Formula  Space group  System  Method  Remark  Result  expt.
BiAlO3  P63/mmc  -  GGA-PBEsol  -  softest optical mode frequency at q = 0 (negative if unstable) 53.69 cm^-1  -
iron monosilicide  P213  in the RuSi lattice  GGA-PBEsol  -  ⟨d_NN⟩ 2.341 Å; average distance from the Fe site to its 13 nearest neighbors 2.684 Å  -
Ti2Si3C5  P3m1  uniaxial strain ∥ [0001]: +1%, transverse dimensions constant  DFT-LDA  -  hole eff. mass (directional harmonic avg.) 0.787 mₑ; ΔE vs. the undeformed cell 1.317 meV atom⁻¹; uniaxial stress (tension positive) 3.810 GPa  -
Mn2AuAl  Pmmm  -  GGA-PBEsol  -  magnetization M 1.5 μB per atom  -
Ti4CN3  C2/m  (010) plane strained biaxially by -1%  GFN1-xTB (tight binding)  -  average volume per atom 9 Å³/atom  -
MgCd3S2Se2  Amm2  (010) plane strained biaxially by +1.2%  revPBE+D3(BJ)  -  electron effective mass m* 0.14 mₑ  -
GeSn6C  Pm  -  DFT-LDA  -  formation energy 0.4 eV atom⁻¹  -
CdMnSeTe  Cm  uniaxially strained by -1.5% along [100]  DFT-LDA  -  maximum spin magnetic moment on a single atom 4.162 μB  -
SiGe  P-3m1  +0.8% biaxial strain in the (11-20) plane  PET-OMat-S (machine-learned potential)  -  average volume per atom 22 Å³/atom  -
NbPO5  P4/nmm  +2.25% shear strain between [001] and [100]  HSE06@PBE  -  theoretical lowest direct band-gap energy E_dir 5.630 eV  -
TiNbN2  P4/mmm  -  GGA-PBE  -  electronic DOS in a window of about ±0.2 eV centered on the Fermi energy 0.446 states/eV per atom; Fermi-surface average of v_F 7.953 10⁵ m/s  -
Nb3MoCo12  P4/mmm  -  SevenNet-0 (machine-learned potential)  -  C44 76.33 GPa  -
vanadium(III) chloride  -  freestanding sheet, isotropic in-plane strain of +4.5%  GGA-PBEsol  -  electronic DOS in a window of about ±0.2 eV centered on the Fermi energy 0.924 states/eV per atom; spin polarization near the Fermi level 100 %; maximum spin magnetic moment on a single atom 1.828 μB; ΔE vs. the undeformed cell 5.837 meV atom⁻¹; mean in-plane stress (σ_xx + σ_yy)/2 (negative in compression) 0.619 N/m  -
Y3Sc4InN8  Pm  -  GGA-PBE  -  average volume per atom 13 Å³/atom  -
CsKAgBiBr6  F-43m  +2.25% biaxial strain in the (110) plane  GGA-PBEsol  -  average volume per atom 35 Å³/atom  -
InGaSe2  P63mc  (0001) plane strained biaxially by -1.5%  PW91  -  theoretical lowest direct band-gap energy E_dir 0.712 eV  -
CrVHfN3  I4mm  -  WC  doubtful  electronic DOS in a window of about ±0.2 eV centered on the Fermi energy 0.497 states/eV per atom; spin polarization near the Fermi level -31.81 %; maximum spin magnetic moment on a single atom 2.107 μB  -
titanium disulfide  -  freestanding sheet  MS2  -  theoretical lowest direct band-gap energy E_dir 1.391 eV  -
elpasolite Rb2NaAlF6  -  -  mBJ  -  electron effective mass m* 0.57 mₑ  -
rock-salt tin selenide  -  uniaxially strained by -0.75% along [001]  r²SCAN  -  average volume per atom 27 Å³/atom  unstrained SnSe (Fm-3m): volume = 27.27 Å³/atom (diffraction)
Ga4As  P-43m  -  rSCAN  -  electronic DOS in a window of about ±0.2 eV centered on the Fermi energy 0.359 states/eV per atom  -
TiO2(B)  C2/m  -2% uniaxial strain along [010]  PET-OMAD-S (machine-learned potential)  -  average volume per atom 12 Å³/atom  unstrained TiO2 (P42/mnm): volume = 10.41 Å³/atom (diffraction)
Ta2VC3  Immm  +1.5% biaxial strain in the (100) plane  rev-vdW-DF2  -  electronic DOS in a window of about ±0.2 eV centered on the Fermi energy 0.424 states/eV per atom  -
InAgTi2O6  I-42m  -  r²SCAN  -  electron effective mass m* 0.39 mₑ  -